MgNd (space group P4/mmm) (+1% isotropic strain within the (001) plane) was studied in DFT-PBEsol, where its a equals 3.867 angstrom.
Within DFT-PBE, ZnTiNiO4 (space group Imma) is found to have a formation enthalpy of -1.90 eV per atom.
BaAl2PbO6 (space group R32) (at 3 GPa) was studied in PET-OMAD-S (machine-learned potential), where its V/N equals 11.0 Å³/atom.
Bi2Se (space group P-3m1) (-1.2% isotropic strain within the (10-10) plane) was studied in GFN1-xTB (tight binding), where its V/N equals 28.2 Å³/atom.
InGaAsSb (space group R3m) was studied in PBE+D3 (remark: doubtful: it includes the strain energy of another functional's geometry), where its formation enthalpy equals -0.14 eV per atom.
Within rev-vdW-DF2, SiSbI (space group P3m1) is found to have an a of 4.032 angstrom, a c-axis length of 6.133 angstrom, a mass per unit volume of 5.321 g/cc and an average distance from each atom to its closest neighbor of 2.819 angstrom.
Experimentally, Ba0.5Sr0.5TiO3 (alloy, Pm-3m) has an optical gap of 3.2 eV (film, spin-coated at 8000 rpm on Si, annealed at 850 C, Tauc plot from reflectance). ordered Ba0.5Sr0.5TiO3 (space group Fm-3m) was studied in MS2, where its calculated band gap E_g equals 2.19 eV.
A two-dimensional crystal of CrCl3 was studied in LDA+U, where its net magnetic moment μ equals 0.00 μB per atom.
Y2TaAsO8 (space group Cm) (-3% biaxial strain in the (100) plane, other dimensions held) was studied in DFT-PBE, where its average distance from each atom to its closest neighbor equals 1.924 angstrom, its shortest bond length from O to its first coordination sphere equals 1.729 angstrom and its largest O–ligand distance in the first coordination shell equals 2.293 angstrom.
Within DFT-PBE, Pt3Cd4 (space group C2/m) (under biaxial strain of -1.5% in the (001) plane, other dimensions fixed) is found to have a calculated band gap E_g of 0.00 eV.
VN (space group P-6m2) (in the unit cell of TaN) was studied in DFT (LDA), where its DOS(E_F) equals 0.148 states/eV per atom.
Measurements on Li2O (Fm-3m) find a band gap of 8.0 eV. α-Li2O was studied in PBE+D3(BJ), where its calculated band gap E_g equals 5.09 eV.
Within DFT (LDA), PdPt2Co3O6 (space group C2/m) (remark: doubtful) is found to have a mean density of states in a window of roughly ±0.4 eV centred on E_F of 0.324 states/eV per atom.
Within PBE+D3(BJ), CdAsTe3 (space group C2/m) is found to have a V/N of 30.7 Å³/atom.
Within DFT (LDA), MoTe4Br (space group P-1) (at 4 GPa) is found to have a calculated lowest direct band-gap energy E_dir of 0.615 eV.
Pb3Ta3C4Ge2 (space group P3m1) was studied in DFT-PBEsol (remark: doubtful: it includes the strain energy of another functional's geometry), where its formation enthalpy equals 0.73 eV per atom.
Measurements on Mo0.5W0.5Se2 (monolayer, P63/mmc) find an optical gap of 1.63 eV (monolayer, 12 K, photoluminescence). Within PBE+D3(BJ), WMoSe4 (space group P21/m) (-1.2% uniaxial strain along [100]) is found to have a calculated band gap E_g of 0.00 eV.
Within DFT-PBEsol, CsTe2O6 (space group R-3m) (+2% biaxial strain in the (11-20) plane, other dimensions held) is found to have an average distance from each atom to its closest neighbor of 2.108 angstrom, a shortest bond length from O to its first coordination sphere of 1.940 angstrom and a largest O–ligand distance in the first coordination shell of 2.119 angstrom.
Within DFT-PBE, BaPbTi2O6 (space group I4mm) is found to have a formation enthalpy of -2.72 eV per atom.
Within PW91, HfZrWMo3 (space group R3m) is found to have a mean density of states in a window of roughly ±0.2 eV centred on E_F of 0.515 states/eV per atom.
ScMnNi2P2 (space group Pmn21) (+2% isotropic strain within the (001) plane) was studied in DFT-PBEsol, where its net magnetic moment μ equals 0.58 μB per atom.
Zr2Pt3S2Se8 (space group P-3m1) (+3.6% strain along [11-20], no Poisson relaxation) was studied in PBE+D3(BJ) (remark: doubtful), where its mean density of states in a window of roughly ±0.4 eV centred on E_F equals 0.191 states/eV per atom.
Within GW (G0W0 from PBE), ordered Ba0.5Ca0.5TiO3 (space group P4mm) (-3% isotropic strain within the (001) plane) is found to have a calculated lowest direct band-gap energy E_dir of 4.305 eV.
In experiments on unstrained CuCl (P63mc), the volume is 21.25 Å³/atom (diffraction). Within GFN1-xTB (tight binding), wurtzite CuCl (space group P63mc) (-0.8% uniaxial strain along [1-100]) is found to have a V/N of 20.9 Å³/atom.
Within vdW-DF, ordered CdS0.5Se0.5 (space group R3m) (+0.5% isotropic strain within the (0001) plane) is found to have a V/N of 30.0 Å³/atom.
Ba2InTaO6 (space group P4/mmm) was studied in PET-OMat-S (machine-learned potential), where its shear modulus (VRH average) equals 78.18 GPa, its VRH Young's modulus equals 196.2 GPa, its c11 equals 270.6 GPa, its c12 equals 88.00 GPa, its c13 equals 76.61 GPa and its c33 equals 194.4 GPa.
Within DFT-PBEsol, AgIn2Sn2 (space group I4/mmm) is found to have a mass per unit volume of 7.973 g/cc, an average distance from each atom to its closest neighbor of 3.115 angstrom, an a of 3.243 angstrom, a c-axis length of 22.78 angstrom and a mean bond length between the Ag site and its 12 nearest neighbours of 3.100 angstrom.
Within PET-OMat-S (machine-learned potential), Co3GeSi2 (space group Cmmm) (+2% isotropic strain within the (010) plane) is found to have a ΔE vs. the undeformed cell of 5.161 meV per atom and an average of the two in-plane principal stresses (tension taken as positive) of 3.502 GPa.
InBiS2 (space group P3m1) was studied in HSE06@PBE, where its calculated lowest direct band-gap energy E_dir equals 2.212 eV.
AgInCuSn (space group Pm) (-1.2% isotropic strain within the (001) plane) was studied in DFT-PBEsol, where its mean density of states in a window of roughly ±0.2 eV centred on E_F equals 0.340 states/eV per atom and its ΔE vs. the undeformed cell equals 1.977 meV per atom.
Zn7S4Se3 (space group R3m) (-0.75% isotropic strain within the (0001) plane) was studied in Stillinger-Weber (force field), where its ΔE vs. the undeformed cell equals 1.005 meV per atom and its average of the two in-plane principal stresses (tension taken as positive) equals -1.026 GPa.
ordered In0.5Ga0.5P0.75Sb0.25 (space group Cm) was studied in SevenNet-l3i5 (machine-learned potential), where its formation enthalpy equals -0.24 eV per atom.